Computed values

[GGA-PBEsol] Ba2CuAuO4 in P4/mmm, neutral copper vacancy, pure-element reservoirs, 32-atom supercell: formation energy = 2.30 eV
[HSE] ordered WSnS3.5Se0.5 in Cm, neutral tin-on-tungsten antisite, simulation box of 36 atoms: density of states within about 0.4 eV of the Fermi level = 0.194 states/eV per atom
[r²SCAN] YbOs2Si2 in I4/mmm: density of states within about 0.4 eV of the Fermi level = 0.422 states/eV per atom
[SG4] AgCu2SbSe4 in I-42m: density of states within about 0.4 eV of the Fermi level = 0.290 states/eV per atom
[HSEsol] ZrSHBr in R3m, nanosheet, 2-layer (remark: doubtful): ionization energy = 7.30 eV
[GGA-PBEsol] Ag2HgGeS3Se in Cm: volume = 23.2 Å³ per atom
[r²SCAN] ordered ZnS0.2Te0.8 in Cm, phosphorus-for-tellurium substitution (site 2 of 2), 1 out of 12: lattice constant a = 7.220 Å, lattice constant b = 20.97 Å, lattice constant c = 4.175 Å, mean distance from the doped site to its 4 nearest neighbours = 2.314 Å, change in volume per atom = -2.621 %
[HSE] CaPd2In7 in I4/mmm, neutral indium-on-palladium antisite, pure-element reservoirs, 30-atom supercell (remark: doubtful: it includes the strain energy of another functional's geometry): formation energy = 2.10 eV
[DFT-LDA] PbSnS2 in P3m1: density of states within about 0.4 eV of the Fermi level = 0.098 states/eV per atom
[r2SCAN+D3(BJ)] PdZrWSe6 in Cm: formation energy = -0.72 eV per atom
[GGA-PBEsol] Y2Co12P7 in P-6, arsenic-for-phosphorus substitution (site 1 of 3), 1 out of 14: substitution energy = 1.00 eV
[HSE] Sc4C2F3, nanosheet: work function = 3.45 eV
[r²SCAN] MoRuAl4 in Cmmm, (100) surface, 6.8 Å film: density of states within about 0.2 eV of the Fermi level = 0.716 states/eV per atom
[GGA-PBEsol] Y3PdAuAgIn3 in P3: density of states within about 0.4 eV of the Fermi level = 0.452 states/eV per atom
[r2SCAN+rVV10] InCu3O2 in Cmce: volume = 15.5 Å³ per atom
[HSE06+D3(BJ)] ordered MoS0.6Se1.4 in Cm, nanosheet, 1L (remark: doubtful): ionization energy = 5.95 eV
[PBE0] ordered AgCd1.5Hg0.5AlS4 in Pm (remark: doubtful: it includes the strain energy of another functional's geometry): energy of mixing from AgCd2AlS4 and AgHg2AlS4 in the Ama2 structure = -2.266 meV/atom
[GGA-PBEsol] WPt14Pd in P4/mmm, neutral Pt vacancy (site 1 of 5), 32-atom cell, from the pure elements: formation energy = 0.99 eV
[HSE] K3BAs2 in C2/c: shortest distance between two atoms = 1.869 Å
[HSE] gallium orthotantalate (GaTaO4) in Pnc2, (010) slab, 11.6 Å slab: calculated band gap = 4.88 eV; vs experiment: bulk GaTaO4 (P2/c): band gap 4.61 eV (powder, diffuse reflectance)
[DFT-LDA] rocksalt indium monophosphide in Fm-3m, gold-for-indium substitution, 1 out of 27 (remark: doubtful): density of states within about 0.4 eV of the Fermi level = 0.441 states/eV per atom
[r2SCAN+rVV10] calcium wolframate (CaWO4) in I41/a, manganese-for-tungsten substitution, 25% Mn-doped: net spin moment of the cell = 1 μB, largest spin moment on one atom = 0.828 μB
[r²SCAN] ScPt2Zn in P63/mmc, neutral scandium-on-platinum antisite, pure-element reservoirs, 32-atom supercell: formation energy = 0.80 eV
[MGGAC] In3Sb2 in P-3m1, (10-10) slab, 4.2 Å slab (remark: doubtful): work function = 4.43 eV
[vdW-DF3-opt2] V11Mo in Immm, (001) surface, 12.6 Å film: work function = 4.94 eV
[HSE06+D3] magnesium metagermanate (MgGeO3) in P21/m, nanosheet, 2-layer: electron affinity = 3.74 eV
[GGA-PBEsol] Au4Cu4Sn in I4/m: formation energy = -0.02 eV per atom
[HSE] fergusonite LuNbO4 in C2/c, Ag substituting for Nb, 1 in 4: calculated widest gap near the Fermi level = 2.541 eV, calculated gap between filled and empty levels = 2.194 eV
[r²SCAN] Ni5AgIn9 in P31m, neutral indium-on-nickel antisite (next to 8 In and 3 Ni), simulation box of 30 atoms: mean outward shift of the defect site's first shell of neighbours = 0.104 Å, largest shift of a host atom = 0.255 Å
[r2SCAN+SOC] PtPd4Cu3 in Pmma, neutral copper-on-platinum antisite, pure-element reservoirs, 32-atom supercell (remark: doubtful: it includes the strain energy of another functional's geometry): formation energy = -0.03 eV
[r2SCAN+D3(BJ)] Cu3Au-type ZrPt3, (111) slab, 4.6 Å slab: work function = 5.15 eV
[PET-MAD-S 1.6 (machine-learned potential)] Ir6Zn5Ge in Cmmm, (010) surface, 6.4 Å film: surface energy = 1.90 J/m²